Formula & Symmetry & Case & Functional & Remark & Result & lab value \\
\hline
TaNO & C2/m & - & HSE06@PBE & - & calculated min. direct gap 3.749 eV & smallest direct gap = 2.59 eV (powder, optical) \\
Ga3PAs2 & I-4m2 & - & DFT (PBEsol) & - & formation energy from the elements -0.3 eV atom⁻¹ & - \\
TiGeO4 & Pmmm, orthorhombic & uniaxial [100] strain of +1% & PET-MAD-S 1.6 (machine-learned potential) & - & volume per atom 10 Å^3/atom & - \\
Fe7Co & C2/m, monoclinic & uniaxial [001] strain of -1.5% & EAM (force field) & - & strain-induced change in total energy 2.569 meV/atom; axial stress under uniaxial loading (tensile positive) -4.845 GPa & - \\
BaPbZr2O6 & Amm2, orthorhombic & +4.5% biaxial strain in (001), no Poisson relaxation & AM05 & - & calculated band-gap energy 2.9 eV & - \\
CuO & P42/mmc & -0.75% uniaxial strain along [001] & DFT (PBE) & - & volume per atom 11 Å^3/atom & unstrained CuO (C2/c): volume = 10.11 Å³/atom (diffraction) \\
Zr3P2S3 & P-62m, hexagonal & - & LAK & - & near-Fermi-level density of states (DOS, window half-width ≈ 0.2 eV) 0.146 states/eV per atom & - \\
Cu2CdTiTe4 & I-42m, tetragonal & uniaxial [110] strain of -1% & DFT (PBE) & - & mean strain normal to the load axis 0.352 % & - \\
Au3Ag2Cu2In2 & P3m1, trigonal & - & DFT (PBE) & - & near-Fermi-level density of states (DOS, window half-width ≈ 0.2 eV) 0.272 states/eV per atom & - \\
ordered GaSe0.75S0.25 & P3m1, trigonal & - & PBE+D3(BJ) & - & volume per atom 24 Å^3/atom & - \\
Cu2InGaSe4 & I-4 & -2% biaxial strain in the (001) plane & DFT (PBE) & - & a-axis length 5.658 Å; length of lattice vector c 11.85 Å; ρ_calc 5.494 g/cm^3; average nearest-neighbour interatomic distance 2.460 Å; minimum distance from In to its nearest neighbors 2.631 Å; longest In–X distance (X = first-shell neighbor) 2.631 Å & - \\
MnPtTe2 & P-3m1, trigonal & uniaxial [11-20] strain of -1.5% & DFT (PBE) & - & a-axis length 4.363 Å; length of lattice vector c 5.540 Å; ρ_calc 9.410 g/cm^3; average nearest-neighbour interatomic distance 2.784 Å; minimum distance from Mn to its nearest neighbors 2.770 Å; longest Mn–X distance (X = first-shell neighbor) 2.843 Å & - \\
epsilon-InSe & - & - & PET-MAD-S 1.6+D3(BJ) (machine-learned potential) & - & volume per atom 29 Å^3/atom & - \\
CuSe & Cmcm & - & TPSS & doubtful: it includes the strain energy of another functional's geometry & formation energy from the elements 0.0 eV atom⁻¹ & formation enthalpy = -36.8 kJ/mol (β, 298 K) \\
Sc2BiFeO6 & Cm, monoclinic & +1% (001) biaxial strain & DFT (PBEsol) & - & a-axis length 8.493 Å; lattice constant b 6.061 Å; length of lattice vector c 6.703 Å; ρ_calc 4.338 g/cm^3; average nearest-neighbour interatomic distance 1.939 Å; minimum distance from Sc to its nearest neighbors 1.951 Å & - \\
VNbCN & R3m, rhombohedral & -0.8% (0001) biaxial strain & r2SCAN meta-GGA & - & near-Fermi-level density of states (DOS, window half-width ≈ 0.2 eV) 0.407 states/eV per atom; average Fermi velocity 4.783 10⁵ m/s; strain-induced change in total energy 2.512 meV/atom; avg. in-plane stress (+ = tension) -4.955 GPa & - \\